First-principles data

CaAgAuGeS4 (C2, no. 5); PBEsol; cell volume per atom: 21.9 Å3/atom
CoPt (P4/nmm, no. 129); PET-OMat-S (machine-learned potential); cell volume per atom: 13.4 Å3/atom; vs lab value: CoPt (P4/mmm): volume 13.34 Å³/atom (diffraction)